{"compound": "ThSi2-type BaGe₂ (110) surface", "system": "6.7 Å thick", "measured": "bulk BaGe2 (orthorhombic, Pnma): band gap = 1.0 eV", "method": "PW91", "theoretical band gap [eV]": 0.00}
{"compound": "BaSrTiPbO₆", "space_group": "Cm", "method": "r2SCANh", "theoretical band gap [eV]": 2.89}
{"compound": "Sb₆Te₅Se", "space_group": "P3m1", "method": "LDA", "remark": "doubtful: the gap is so narrow that the bands may be crossed or inverted", "theoretical band gap [eV]": 0.04}
{"compound": "GaAl2P2As", "space_group": "P3m1", "system": "(11-20) surface, 5.9 Å film", "method": "HSE06@PBE", "theoretical band gap [eV]": 1.01}
{"compound": "AlSb", "space_group": "F-43m", "system": "(110) surface, 8.8 Å film", "measured": "bulk AlSb (F-43m): band gap = 1.6 eV", "method": "HSE06@PBE", "theoretical band gap [eV]": 1.36}
{"compound": "2H-GaP (112̄0) surface", "system": "3.9 Å thick", "measured": "GaP (P63mc): band gap = 2.19 eV (nanostructure, film, 10 K, photoluminescence excitation)", "method": "PBE", "theoretical band gap [eV]": 1.99}
{"compound": "TiNbRu4Al2", "space_group": "R-3m", "system": "(10-10) surface, 6.2 Å film", "method": "r2SCAN", "theoretical band gap [eV]": 0.00}
{"compound": "WSeTe", "space_group": "P3̄m1", "method": "LDA", "theoretical band gap [eV]": 0.49}
{"compound": "Na₃LiAgCl₃Br₂", "space_group": "Imm2", "method": "PBEsol", "theoretical band gap [eV]": 2.67}
{"compound": "Mg3PAs", "space_group": "Cmme", "method": "LDA", "theoretical band gap [eV]": 0.45}
{"compound": "rock-salt LiCl", "space_group": "Fm-3m", "measured": "band gap = 9.4 eV", "method": "GW (G₀W₀@PBE)", "theoretical band gap [eV]": 8.86}
{"compound": "Y₂Sc₂InGa₂N₇", "space_group": "Imm2", "method": "PBE", "theoretical band gap [eV]": 1.14}